* Ba$_{2}$CaF$_{6}$ (space group P$\bar{3}$m1, no. 164), (11$\bar{2}$0)-oriented surface, 8.5 Å film: WC (remark: doubtful) calculated band gap E$_{g}$ 6.55 eV
* ordered Hf$_{0.5}$Ti$_{0.5}$O$_{2}$ (space group P2$_{1}$2$_{1}$2, no. 18): vdW-DF-cx calculated band gap E$_{g}$ 2.71 eV; vs expt.: Hf0.5Ti0.5O2 (orthorhombic, Pbcn): optical gap 3.42 eV (nanostructure, nanocrystalline sputtered film, allowed indirect transition, optical transmission)
* CdHfCl6 (space group No. 166): DFT (LDA) calculated band gap E$_{g}$ 3.55 eV
* SnO$_{2}$ (space group P4$_{2}$/nmc, no. 137): DFT (LDA) calculated band gap E$_{g}$ 0.59 eV; vs expt.: SnO2 (rutile, P42/mnm): band gap 3.6 eV (single crystal)
* Co$_{2}$C (space group Pnnm, no. 58), (100)-oriented surface, 4.3 Å film: DFT (PBEsol) calculated band gap E$_{g}$ 0.00 eV
* GaSb, (110) film, about 11 Å thick, with P for the outermost Sb: HSE06@PBE calculated band gap E$_{g}$ 0.64 eV
* Pt$_{2}$AgZn (space group P4/mmm, no. 123): DFT (r2SCAN) calculated band gap E$_{g}$ 0.00 eV
* LiSrSb (space group Pnma, no. 62), (010)-oriented surface, 9.5 Å film: PBE0@PBE calculated band gap E$_{g}$ 2.27 eV
* Pt$_{3}$Si$_{2}$ (space group Cmcm, no. 63): DFT (PBEsol) calculated band gap E$_{g}$ 0.00 eV
* AgBr (space group F-43m): GFN1-xTB (tight binding) calculated band gap E$_{g}$ 2.61 eV; vs expt.: AgBr (Fm-3m): band gap 2.5 eV (powder, UV-vis diffuse reflectance)
* ordered Mg$_{0.5}$Zn$_{0.5}$Se (space group P6$_{3}$mc, no. 186): PBE0@PBE calculated band gap E$_{g}$ 3.24 eV
* HfZrO4 (space group Cmmm): WC calculated band gap E$_{g}$ 3.40 eV
* BaThTe4 (space group C2/m), (110) surface, 5.7 Å film: DFT (PBEsol) calculated band gap E$_{g}$ 1.01 eV
* Ti$_{3}$VWSi$_{3}$ (space group P6$_{3}$22, no. 182): optB88-vdW calculated band gap E$_{g}$ 0.00 eV
* HfSiSe (space group P4/nmm, no. 129), (100)-oriented surface, 8.9 Å film: DFT (r2SCAN) calculated band gap E$_{g}$ 0.00 eV
* Ga$_{7}$As$_{2}$P$_{2}$Sb$_{3}$ (space group P1, no. 1): HSEsol calculated band gap E$_{g}$ 0.96 eV
* Na2PS3 (space group C2/m), (110) surface, 5.6 Å film: DFT (LDA) calculated band gap E$_{g}$ 2.87 eV
* corundum-type In$_{2}$O$_{3}$, (0001)-oriented surface, 9.7 Å film: HSE06@PBE calculated band gap E$_{g}$ 2.81 eV; vs expt.: bulk In2O3 (corundum (α), R-3c): optical gap 3.7 eV
* TiCoSi (space group Pnma, no. 62), (010)-oriented surface, 5.5 Å film: DFT (PBEsol) calculated band gap E$_{g}$ 0.00 eV
* Co$_{2}$NiSi$_{6}$ (space group P$\bar{3}$m1, no. 164), (11$\bar{2}$0)-oriented surface, 7.6 Å film: DFT (PBE) calculated band gap E$_{g}$ 0.00 eV
* AlSb, (110) surface slab, about 9 Å thick, with As for the outermost Sb: HSE06@PBE calculated band gap E$_{g}$ 1.42 eV
* Cs$_{4}$Pb$_{4}$BrCl$_{11}$ (space group Pm, no. 6): r2SCAN0 calculated band gap E$_{g}$ 5.08 eV
* corundum-type Rh$_{2}$O$_{3}$, (0001)-oriented surface, 7.0 Å film: WC calculated band gap E$_{g}$ 0.28 eV; vs expt.: bulk Rh2O3 (I, R-3c): band gap 1.4 eV
* L21 Ru$_{2}$FeSn, (110)-oriented surface, 4.3 Å film: DFT (PBE) calculated band gap E$_{g}$ 0.00 eV
* La, (10$\bar{1}$0) surface slab, about 10 Å thick, with Y for the outermost La: DFT (LDA) calculated band gap E$_{g}$ 0.00 eV
* GeSiN2O (space group P21), (001) surface, 9.7 Å film: HSE06@PBE calculated band gap E$_{g}$ 3.96 eV
* GeSi4 (space group C2/m), (100) surface, 11.3 Å film, hydrogen-capped: HSE06@PBE calculated band gap E$_{g}$ 1.77 eV; vs expt.: Si0.8Ge0.2 (alloy, amorphous): optical gap 1.62 eV (film, hydrogenated (a-Si1-xGex:H), glow discharge)
* HgZnSeTe (space group P3m1), (11-20) surface, 8.6 Å film: DFT (r2SCAN) calculated band gap E$_{g}$ 1.41 eV
* CaHfO$_{2}$F$_{2}$ (space group R3m, no. 160), (11$\bar{2}$0)-oriented surface, 5.6 Å film: HSE06@PBE calculated band gap E$_{g}$ 6.07 eV
* ordered Mg$_{0.75}$Cd$_{0.25}$, (10$\bar{1}$1) surface slab, about 7 Å thick, with Hg for the outermost Cd: DFT (PBEsol) calculated band gap E$_{g}$ 0.00 eV
* ordered Zr$_{0.5}$Ti$_{0.5}$O$_{2}$ (space group P2$_{1}$, no. 4), (100)-oriented surface, 9.9 Å film: hybrid DFT (HSE06) calculated band gap E$_{g}$ 4.05 eV; vs expt.: bulk Zr0.5Ti0.5O2 (alloy, Pbcn): band gap 3.65 eV (diffuse reflectance at room temperature)
* GaBSb$_{2}$ (space group R3m, no. 160), (11$\bar{2}$0)-oriented surface, 8.0 Å film: DFT (LDA) calculated band gap E$_{g}$ 0.27 eV